Experiment gives Fe14Y2B (P42/mnm) an ordered moment of 2.4 μB (for Fe, 4.2 K, 8j2 site, neutron diffraction). With HSE06+D3, we obtain for tetragonal Fe14Y2B in P4_2/mnm an Y spin moment of 0.49 μB, a Fe spin moment of 3.15 μB and a B spin moment of 0.32 μB.

In experiments on ZnSnAs2 (I-42d), the Young's modulus is 98 GPa. With PBE, we obtain for chalcopyrite ZnSnAs2 in I-42d an isotropic modulus of rigidity of 30.5 GPa, an isotropic modulus of elasticity E of 76.9 GPa, an aggregate Poisson's ratio of 0.259, an elastic stiffness constant C11 of 79.7 GPa, an elastic stiffness constant C12 of 39.7 GPa and an elastic stiffness constant C13 of 39.4 GPa.

Calculations on green phase CuSm2BaO5 with PBE0 (remark: in its own antiferromagnetic order; 4f moments left out) yield a magnetic moment per atom of 0.00 μ_B/atom.

With HSE06, we obtain for matlockite-type BiOBr (remark: the highest polar mode's) a zone-centre transverse optical phonon frequency of 499 cm-1.

Calculations on orthorhombic ZnY2BaO5 in Pnma with revPBE (remark: of the electrons alone, at long wavelengths) yield an index of refraction (n) of 2.12 and a n_max − n_min of 0.0232.

Calculations on tetragonal Ta2ZnO6 in P4_2/mnm with revPBE yield a unit cell dimension a of 4.829 Å and a c lattice constant of 9.284 Å.

As measured, Bi7O5F11 (C2) has a volume of 14.85 Å³/atom (293 K, diffraction). Calculations on monoclinic Bi7O5F11 in C2 with PBE+D3 yield a volume per atom of 15.1 Å^3/atom.

In the lab, FeSiO3 (Pbca) shows a bulk modulus of 101 GPa (295 K, Voigt-Reuss-Hill average of measured elastic constants). Calculations on ferrosilite (FeSiO3) in Pbca with HSEsol yield a bulk modulus B_0 of 90 GPa.

Experimentally, Co2B (I4/mcm) has a volume of 8.85 Å³/atom (diffraction). Calculations on tetragonal Co2B in I4/mcm with vdW-DF2 yield a volume per atom of 9.2 Å^3/atom.

Calculations on spinel Cr2CdO4 in Fd-3m with PBE+U yield a magnetic moment per atom of 0.86 μ_B/atom.

When NiYC2 (Amm2) is measured, a = 3.573, b = 4.508, c = 6.035 Å (orthorhombic CeNiC2-type, Amm2 setting, powder XRD, on the paper's own axes). With rVV10, we obtain for orthorhombic NiYC2 in Amm2 a unit cell dimension a of 3.628 Å, a length of lattice vector b of 4.532 Å and a c lattice constant of 6.068 Å.

Experiment gives Ti2GeC (P63/mmc) a = 3.078 Å (powder). With LAK, we obtain for Ti2GeC MAX phase in P63/mmc a unit cell dimension a of 3.103 Å and a c lattice constant of 13.009 Å.

As measured, Y3Ga5O12 (Ia-3d) has a volume of 11.55 Å³/atom (diffraction). With BLYP, we obtain for Y3Ga5O12 in Ia-3d a volume per atom of 12.3 Å^3/atom.

As measured, TlTiO5P (Pna21) has a volume of 13.72 Å³/atom (293 K, diffraction). Calculations on orthorhombic TlTiO5P in Pna2_1 with revPBE+D3 (remark: D3 may have made this false) yield a volume per atom of 14.3 Å^3/atom.

Calculations on wakefieldite-(Nd) (VNdO4) with r2SCAN0 (remark: the highest polar mode's) yield a zone-centre transverse optical phonon frequency of 836 cm-1.

Calculations on alpha-IrLi2O3 in C2/m with vdW-DF3-opt2 (remark: the same as without the splitting, since it is a metal in vdW-DF3-opt2) yield a highest zone-center phonon frequency with LO-TO splitting of 598 cm-1.